Computed values

We ran v2-sregTM on InCu4Ca [F-43m] (+0.75% uniaxial strain along [001]) and found that its DOS near E_F (about ±0.2 eV) is 0.470 states/eV per atom. We ran DFT-r2SCAN on GaCuSe2 [P3m1] (remark: metallic, and in good metals electrons carry most of the heat; the lattice part leaves out scattering by electrons, so may be too high) and found that its lowest optical phonon frequency at Γ (imaginary shown as negative) is 47.11 1/cm, its lattice thermal conductivity (κ_xx + κ_yy + κ_zz)/3 at 300 K is 4.702 W/m-K, its phonon thermal conductivity perpendicular to the c-axis at 300 K is 5.346 W/m-K, its lattice thermal conductivity κ_L along c at 300 K is 3.415 W/m-K and its direction-averaged lattice contribution to the thermal conductivity at 300 K with every element isotopically pure is 4.745 W/m-K. We ran MACE-MPA-0 (machine-learned potential) on Li2V2SeS5 [P1] and found that its Voigt–Reuss–Hill shear modulus is 5.38 GPa, its VRH Young's modulus is 14.20 GPa, its highest Gamma-point phonon wavenumber of the calculated cell is 478.8 1/cm, its isotropic Poisson ratio (VRH) is 0.320, its polycrystalline longitudinal sound velocity is 2.871 km s⁻¹ and its polycrystalline transverse sound velocity is 1.477 km s⁻¹. We ran DFT-PBEsol on SnTiS2Se2 [Imm2] and found that its E_f is -0.76 eV per atom. When ZrBaAs2O8 [P-3] is calculated with rMS-RPBEl, the conduction-band effective mass is 0.70 m0. As measured, unstrained TiGe2 (Fddd) has a volume of 15.97 Å³/atom (diffraction). We ran MS-PBEl on TiSi2-type TiGe2 (-2% biaxial strain in the (100) plane) and found that its volume is 15.3 Å³ per atom. We ran N12-SX on CdAu3 [Pm-3m] and found that its DOS near E_F (about ±0.2 eV) is 0.256 states/eV per atom. When MgPb2SSe2 [Imm2] (+1.5% uniaxial strain along [100], other dimensions held) is calculated with DFT-r2SCAN, the average nearest-neighbor distance ⟨d_NN⟩ is 2.855 Å, the minimum first-shell coordination distance d_min of S is 2.673 Å and the longest S–X distance (X = first-shell neighbor) is 3.127 Å. We ran PET-OMat-S (machine-learned potential) on Cd3MgS2Se2 [R3m] (-2% biaxial strain in the (0001) plane) and found that its volume is 21.1 Å³ per atom. We ran optB88-vdW on LiTeF6 [Fm-3m] (on the lattice of AgTeF6) and found that its DOS near E_F (about ±0.2 eV) is 0.537 states/eV per atom. We ran MACE-MPA-0 (machine-learned potential) on Zr4Sn3HfN2 [Fmmm] (on the lattice of HfTi3Zr4N2) and found that its lowest optical phonon frequency at Γ (imaginary shown as negative) is 42.23 1/cm. When V3Te [Pm-3n] is calculated with MS-PBEl, the volume is 14.6 Å³ per atom. When Rb2IBrF2 [Cmcm] is calculated with HISS, the polycrystalline longitudinal sound velocity is 2.438 km s⁻¹, the polycrystalline transverse sound velocity is 1.195 km s⁻¹ and the Debye temperature derived from elastic moduli is 130.2 K. When MgAg2Al2 [C2/m] (at 3 GPa) is calculated with r2SCAN+rVV10, the volume is 16.7 Å³ per atom. We ran MACE-MPA-0+D3(BJ) (machine-learned potential) on Sc2ZnSnN4 [Pm] and found that its bulk modulus is 125 GPa. When ScInO2 [R-3m] is calculated with SevenNet-l3i5 (machine-learned potential), the lowest optical phonon frequency at Γ (imaginary shown as negative) is 95.49 1/cm. When NiSi2 [Fm-3m] (-2.25% biaxial strain in the (110) plane, other dimensions held) is calculated with DFT-PBEsol (remark: without LO-TO splitting), the highest Γ-point phonon frequency is 370 1/cm. We ran DFT-PBEsol on NiHg [Pm-3m] (-2.25% biaxial strain in the (001) plane, other dimensions held) (remark: without LO-TO splitting) and found that its highest Γ-point phonon frequency is 211 1/cm. When Ge2STe [Cm] (+1% biaxial strain in the (100) plane) is calculated with B3PW91, the calculated bandgap energy is 1.29 eV. We ran SCAN on ScGaAl2N4 [P3m1] and found that its E_f is -1.41 eV per atom. When Ni2RhTi [I4/mmm] is calculated with MACE-MPA-0 (machine-learned potential) (remark: without LO-TO splitting), the highest Γ-point phonon frequency is 217 1/cm. We ran revPBE0 on HgZn3STe3 [P3m1] (+0.8% biaxial strain in the (10-10) plane) and found that its calculated bandgap energy is 1.18 eV. We ran DFT-HSE06 on TiBaN2 [I-42d] and found that its calculated minimum direct band gap is 2.811 eV. We ran PET-OMat-S (machine-learned potential) on Ga2Al2SbAs3 [Pmm2] (remark: without LO-TO splitting) and found that its highest Γ-point phonon frequency is 360 1/cm. When SnPb2ZnSeTe3 [Pm] is calculated with rev-vdW-DF2, the E_f is -0.36 eV per atom. When In3CuBa [I-4m2] is calculated with DFT-PBEsol, the DOS near E_F (about ±0.2 eV) is 0.426 states/eV per atom. When AlGaInN3 [P3m1] is calculated with DFT-PBEsol, the volume is 12.4 Å³ per atom. Measurements on CuScO2 (3-layer polytype, R-3m) find an optical gap of 3.88 eV (powder, UV-vis absorption spectra). We ran PBEsol+U on 2H-CuScO2 and found that its calculated minimum direct band gap is 3.192 eV. We ran PET-MAD-S 1.6 (machine-learned potential) on SnGe12Si3 [P3m1] (-3% biaxial strain in the (0001) plane) (remark: without LO-TO splitting) and found that its highest Γ-point phonon frequency is 413 1/cm. When Rb2ZrClI2Br3 [Fmm2] is calculated with DFT-PBEsol (remark: doubtful: the cell and its end members may not have kept one structure), the E_mix (ref. Rb2ZrClBr5 and Rb2ZrClI5, both I4mm) is 2.891 meV/atom. When V2NiO6 [C2/m] is calculated with rMS-RPBEl (remark: doubtful: it includes the strain energy of another functional's geometry), the E_f is -1.84 eV per atom. When Ba2ZrNbO6 [Fm-3m] is calculated with PET-OMAD-S (machine-learned potential), the volume is 14.1 Å³ per atom.